{"compound": "Cs2CoS2", "space_group": "Ibam", "method": "MACE-MPA-0 (machine-learned potential)", "remark": "doubtful: it relaxed to a cell whose proportions differ from the given one's by over 8%", "average volume per atom [A^3/atom]": 33.1}
{"compound": "CaF2", "space_group": "P42/mnm", "experimental value": "CaF2 (Fm-3m): band gap = 12.0 eV (298 K)", "method": "revPBE", "computed band-gap energy [eV]": 7.07}
{"compound": "TiBr4", "space_group": "P2/c", "method": "PBE+D3(BJ)", "nearest-neighbor distance averaged over Br atoms [Å]": 2.436}
{"compound": "15R-SiC", "space_group": "R3m", "system": "neutral missing C atom (site 1 of 5), 40 atoms per supercell", "method": "PBEsol", "computed highest occupied to lowest unoccupied eigenvalue gap [eV]": 0.000}
{"compound": "ThSi2-type BaGe2", "space_group": "I41/amd", "experimental value": "volume = 27.93 Å³/atom (diffraction)", "method": "PBEsol", "average volume per atom [A^3/atom]": 27.3}
{"compound": "Cs2NaFeF6(110) surface", "space_group": "Fm-3m", "system": "slab thickness = 12.3 Å", "method": "LDA+U", "largest local spin magnetic moment μ_spin [μ_B]": 4.246}
{"compound": "ordered GeSe0.5Te0.5", "space_group": "P21/m", "method": "HSE06@PBE", "computed band-gap energy [eV]": 0.48}
{"compound": "In3AlGa2Zn3O12", "space_group": "Cm", "method": "PBE", "density ρ [g/cm³]": 5.930, "mean nearest-neighbor separation [Å]": 1.987, "a-axis lattice constant [Å]": 5.783, "b [Å]": 10.02, "c lattice constant [Å]": 8.904, "interaxial angle β in the conventional cell [°]": 102.5}